HgPbP14 (Pnma): calculated and measured properties

Volume
- calculated, r²SCAN: 22.54 Å³/atom
- expt.: 21.27 Å³/atom (diffraction)